Formula  Space group  System  observed  Functional  Remark  Result
monoclinic Ga₂Al₂N₃Sb  #6  on the lattice of Ga2Al2N3As  -  PBEsol  -  density of states within about 0.2 eV of the Fermi level 0.119 states/eV per atom
monoclinic CSi₃O₈  #12  -  -  SCAN  -  hole mass (harmonic mean over directions) 1.481 m_e
tetragonal Cu₈O₃S  #111  -  -  PBE  -  hole mass (harmonic mean over directions) 0.353 m_e
tetragonal ZnCu₂O₃  #129  -  -  vdW-DF2  doubtful  density of states within about 0.4 eV of the Fermi level 0.373 states/eV per atom
monoclinic In₄BrClI₂  #8  at 1.5 GPa  -  PBEsol  -  lowest optical phonon at the zone centre (negative if imaginary) 25.35 cm⁻¹
SrAl3Ga  Cmme  -  -  PBE  -  formation energy -0.27 eV per atom
trigonal B₃NPAs  #156  -  -  SevenNet-l3i5 (machine-learned potential)  -  formation energy -0.08 eV per atom
monoclinic Ga₂AlPAs₂  #8  +2% biaxial strain in the (001) plane  -  GW (G₀W₀@PBE)  -  theoretical smallest direct gap 1.817 eV
PbSe  -  sheet  -  PBEsol  without LO-TO splitting  highest zone-center phonon 171 cm⁻¹
WSeTe  -  sheet  -  HSE06  -  theoretical band gap 1.97 eV
monoclinic Pt₂Pd₂GeSi₃  #6  -  -  optB88-vdW  -  density of states within about 0.2 eV of the Fermi level 0.259 states/eV per atom
triclinic Na₄SnO₄  #2  -4.5% uniaxial strain along [001]  unstrained Na4SnO4 (P-1): volume 15.05 Å³/atom (293 K, diffraction)  PBEsol  -  volume 14.7 Å³ per atom